First-principles data

A two-dimensional crystal of Sn3Ge5S4Se4 (Pm) (1L nanosheet) was studied in PBE0@PBE, where its calculated minimum direct band gap equals 2.280 eV.

InScZnO4(11-20) surface (R3m) (3.4 Å thick film) was studied in DFT (PBEsol), where its calculated minimum direct band gap equals 2.413 eV.

TlAlPAs(11-20) surface (P3m1) (4.1 Å thick film) was studied in HSE06+D3(BJ), where its calculated minimum direct band gap equals 2.607 eV.

ordered SnS1.5Se0.5 (Cm) was studied in r2SCAN+D3(BJ), where its calculated minimum direct band gap equals 1.578 eV.

Within HSE06@PBE, a sheet of SnSSe (P3m1) (4 layers) is found to have a calculated minimum direct band gap of 1.666 eV.

Experiment gives bulk GeS (Pnma) a smallest direct gap of 1.7 eV (single crystal, 20 K, photoreflectance). A two-dimensional crystal of α-GeS (2L) was studied in DFT-LDA, where its calculated minimum direct band gap equals 1.556 eV.

Within PBE0@PBE, the (11-20) surface of RbLaCl4 (R-3m) (5.1 Å film) (remark: doubtful) is found to have a calculated minimum direct band gap of 8.766 eV.

LiAlH4(1 1 0) surface (P-43m) (11.3 Å thick film) was studied in AM05, where its calculated minimum direct band gap equals 3.770 eV.

Measurements on In0.5Al0.5P (alloy, F-43m) find a smallest direct gap of 2.69 eV (film, 5 K). Within DFT (PBE), CuPt-type In0.5Al0.5P(11-20) surface (10.1 Å thick film) is found to have a calculated minimum direct band gap of 1.454 eV.

CdZn2Se3 (P3m1) was studied in HSE06@PBE, where its calculated minimum direct band gap equals 1.547 eV.

Within PBE+D3(BJ), a (110) film of InSb (about 9 Å thick, with P for the outermost Sb) is found to have a calculated minimum direct band gap of 0.524 eV.

The (010) surface of Ca2Ge (Pnma) (7.2 Å film) was studied in r2SCAN meta-GGA, where its calculated minimum direct band gap equals 0.256 eV.

Within HSE06@PBE, Al2CO(11-20) surface (P-6m2) (8.7 Å thick film) is found to have a calculated minimum direct band gap of 3.461 eV.

Experiment gives bulk ZnGeN2 (Pna21) a band gap of 3.42 eV (powder). Within DFT (PBEsol), ZnGeN2(11-20) surface (P3m1) (4.8 Å thick film) is found to have a calculated minimum direct band gap of 0.441 eV.

As measured, Ga0.2Al0.8Sb (alloy, F-43m) has a band gap of 1.49 eV (300 K, cast ingot, p-type 8.6e17 to 2.8e18 cm-3, optical). ordered Ga0.2Al0.8Sb(0 1 0) surface (Imm2) (10.9 Å thick film) was studied in r2SCAN meta-GGA, where its calculated minimum direct band gap equals 1.461 eV.

Within DFT (PBEsol), In2GaAl2As5 (R3m) (remark: doubtful: the gap is so narrow that the bands may be crossed or inverted) is found to have a calculated minimum direct band gap of 0.139 eV.